Crystal & Space group & System & Functional & Remark & Result & expt. \\
\hline
CaF2-type cobalt disilicide & - & (111) plane strained biaxially by +2% & SCAN+rVV10 & - & density of states within about 0.2 eV of the Fermi energy 0.334 states/eV per atom; Fermi velocity averaged over the Fermi surface 7.610 10⁵ m/s; E_strain 10.55 meV per atom; average in-plane normal stress (+ tensile, − compressive) 6.424 GPa & - \\
yttrium monoaluminate & No. 62 & (001) plane strained biaxially by -0.8% & mBEEF & - & calculated band gap 6.4 eV & - \\
Tl₃Ga₃SeS₂Te₃ & No. 1 & - & rVV10 & - & unit-cell parameter a 6.690 angstrom; unit-cell edge length b 6.830 angstrom; lattice constant c 8.611 angstrom; volumetric mass density 6.178 g cm⁻³; mean NN distance 2.541 angstrom; d_min(S–first shell) 2.279 angstrom & - \\
Y₃Rh₂Ag & No. 123 & (001) plane strained biaxially by +1.5% & HSE06 & doubtful & density of states within about 0.2 eV of the Fermi energy 0.731 states/eV per atom; E_strain 5.173 meV per atom & - \\
CoPt3Si8 & Pm-3m & - & HSE06 & - & lowest optical phonon frequency at Γ (imaginary shown as negative) 101.2 cm-1 & - \\
beta1-trinickel silicide & - & - & HSE12s & - & lowest optical phonon frequency at Γ (imaginary shown as negative) 202.4 cm-1 & - \\
ScCdPd₄ & No. 216 & - & MACE-MPA-0 (machine-learned potential) & - & ΔHf -0.5 eV atom⁻¹ & - \\
Ca₂Au & No. 64 & under uniaxial strain of -1% in the [100] direction & r2SCAN & - & unit-cell parameter a 4.392 angstrom; unit-cell edge length b 7.060 angstrom; lattice constant c 13.19 angstrom; volumetric mass density 4.503 g cm⁻³; mean NN distance 2.926 angstrom; d_min(Ca–first shell) 2.926 angstrom & - \\
MgZnSeS & No. 9 & - & PBEsol & - & ΔHf -1.0 eV atom⁻¹ & - \\
MoIr₅ & No. 65 & at a pressure of 12 GPa & PET-OMat-S (machine-learned potential) & without LO-TO splitting & highest-frequency Γ mode without LO–TO splitting 245 cm-1 & - \\
ordered Hf₀.₅Zr₀.₅O₂ & No. 65 & - & optB88-vdW & doubtful: it includes the strain energy of another functional's geometry & ΔE (vs. P-4m2 phase) 13.39 meV per atom & - \\
Ba2SeH2 & I4/mmm & +1% biaxial strain in the (100) plane & PET-OMat-S+D3(BJ) (machine-learned potential) & - & E_strain 1.160 meV per atom; average in-plane normal stress (+ tensile, − compressive) 0.774 GPa & - \\
GaAlB2N4 & Amm2 & -2.25% biaxial strain in the (001) plane & optB86b-vdW & - & calculated band gap 2.9 eV & - \\
LiLaPtSn & No. 216 & - & rMS-RPBEl & - & ΔHf -0.9 eV atom⁻¹ & - \\
Y₂H₂Se₃S & No. 6 & - & HSE06+D3 & - & volumetric mass density 3.854 g cm⁻³; mean NN distance 2.114 angstrom; unit-cell parameter a 5.499 angstrom; unit-cell edge length b 4.124 angstrom; lattice constant c 8.526 angstrom; interaxial angle β in the conventional cell 90.24 degrees & - \\
ordered Mo₀.₅W₁.₅Ta & No. 35 & - & PET-OMAD-S (machine-learned potential) & - & lowest optical phonon frequency at Γ (imaginary shown as negative) 54.03 cm-1 & - \\
La2GaAl2Ge & P-6m2 & -0.5% biaxial strain in the (0001) plane & HISS+SOC & - & calculated band gap 0.0 eV & - \\
Hg₃TeS₂ & No. 5 & - & HSE06 & without LO-TO splitting & highest-frequency Γ mode without LO–TO splitting 359 cm-1 & - \\
TiIr & No. 65 & - & PET-OMat-S (machine-learned potential) & - & cell volume per atom 15 Å³ per atom & TiIr (P4/mmm): volume 14.74 Å³/atom (diffraction) \\
In5GaP5As & P3m1 & -2% biaxial strain in the (11-20) plane & r2SCAN+SOC & - & cell volume per atom 25 Å³ per atom & - \\
Sr₂CuO₂Cl & No. 166 & - & r2SCAN+rVV10 & - & calculated band gap 2.9 eV & - \\
YInCu₂O₄ & No. 166 & superlattice with 2/2 periodicity & PBEsol & - & ΔHf -1.8 eV atom⁻¹ & - \\
chalcopyrite magnesium germanium diphosphide & - & under uniaxial strain of +2.4% in the [001] direction & PBEsol & without LO-TO splitting & highest-frequency Γ mode without LO–TO splitting 380 cm-1 & - \\
GaAl4P4As & R3m & - & HSE06 & doubtful: it includes the strain energy of another functional's geometry & ΔHf -0.7 eV atom⁻¹ & - \\
LaIn₃Cu₄O₈ & No. 166 & - & r2SCAN & - & ΔHf -1.6 eV atom⁻¹ & - \\
Nb5Pt & C2/m & - & r2SCAN+SOC & - & density of states within about 0.2 eV of the Fermi energy 0.749 states/eV per atom & - \\
ScRuNiIn & F-43m & - & PET-OMat-S (machine-learned potential) & - & polycrystalline P-wave velocity 5.153 km/s; S-wave velocity of the polycrystalline material 2.711 km/s; Debye temperature derived from elastic moduli 357.4 K & - \\
rhombohedral LN & No. 161 & (11-20) plane strained biaxially by +0.5% & HSE06 & - & calculated minimum direct energy gap 5.135 eV; E_strain 0.405 meV per atom; average in-plane normal stress (+ tensile, − compressive) 1.234 GPa & unstrained LiNbO3 (R3c): smallest direct gap 3.9 eV (single crystal, 298 K, direct transition) \\
thallous arsenate & No. 173 & - & HSE06 & - & cell volume per atom 24 Å³ per atom & - \\
Ag4Au2TaNbSe8 & P-4m2 & - & PBEsol & - & B0 29 GPa & - \\
Cd₃In₃P₃Se₂S & No. 8 & at a pressure of 0.5 GPa & HSE06 & without LO-TO splitting & highest-frequency Γ mode without LO–TO splitting 348 cm-1 & - \\
Pb₂Mn₂S₃Te & No. 6 & - & LDA & not the ground state; doubtful & conduction-band effective mass 3.21 m_0 & - \\